[PBEsol] L12 TiCo3 [Pm-3m], (111) surface, 6.1 Å film: density of states N(E) averaged over approximately EF ± 0.2 eV = 1.111 states/eV per atom, near-EF spin polarization = -55.02 %, maximum spin magnetic moment on a single atom = 1.265 μB
[PBEsol+D3] InOCl [Pmmn], sheet, 2 layers: calculated band-gap energy = 2.48 eV
[PBE] beta-SiC, (1 1 0) surface plane, 4.6 Å film, hydrogen-capped: electron affinity χ = 2.53 eV
[LDA] PdKCsF6 [F-43m, #216]: me* = 2.55 m_e
[r2SCAN] AlB2-type Ga2Ca, (11-20) surface plane, 6.5 Å film: work function Φ = 4.00 eV
[PBE] TaHf3Se7Te [P3m1, #156], neutral Se vacancy (site 7 of 7), 36-atom cell, from the pure elements (remark: doubtful: it includes the strain energy of another functional's geometry): defect formation energy = 3.25 eV
[HSEsol] As3P [R-3m, #166], (10-11) surface plane, 5.4 Å film: calculated minimum direct energy gap = 0.503 eV
[MS2] BAl2InSb2As2 [Amm2] (remark: doubtful: it includes the strain energy of another functional's geometry): E_f = -0.01 eV atom⁻¹
[MACE-MPA-0 (machine-learned potential)] Al3NiPt [P3m1, #156], (11-20) surface plane, 6.2 Å film: surface formation energy = 1.38 J/m^2
[PBE] In2AgKSe2 [P-3m1, #164], (11-20) surface plane, 8.1 Å film: nearest-neighbor distance averaged over all atoms = 2.787 Å, z_max − z_min of the slab's atomic positions = 7.121 Å, minimum distance between any two atoms = 2.640 Å
[HSE06] MnS [Cmc21], neutral Mn interstitial, 32-atom cell: calculated energy of the lowest unoccupied state relative to the highest occupied state = 0.766 eV, cell spin magnetic moment = 3 μB, maximum spin magnetic moment on a single atom = 4.218 μB
[PBEsol] RhTe2 [Pnnm, #58], (1 0 0) surface plane, 5.4 Å film: nearest-neighbor distance averaged over all atoms = 2.553 Å, z_max − z_min of the slab's atomic positions = 4.864 Å, minimum distance between any two atoms = 2.544 Å
[PBEsol] Al2GaB5N8 [Pm, #6]: B0 = 276 GPa
[PBEsol] body-centered cubic Mo, (3 1 1) surface plane, 4.7 Å film: calculated band-gap energy = 0.00 eV; vs experimental value: bulk Mo (Im-3m): band gap 0 eV (a metal, no gap)
[r2SCAN] ordered Sc0.5Al0.5N [P3m1, #156], (11-20) surface plane, 10.0 Å film: ionization potential = 4.36 eV
[PBEsol] beta-Co: density of states N(E) averaged over approximately EF ± 0.4 eV = 1.133 states/eV per atom, near-EF spin polarization = -62.22 %, maximum spin magnetic moment on a single atom = 1.630 μB; vs experimental value: Co (cubic close-packed (fcc), nanocrystalline, Fm-3m): ordered moment 1.8 μB (film, 21.6 nm, for Co, 300 K, SQUID magnetometry)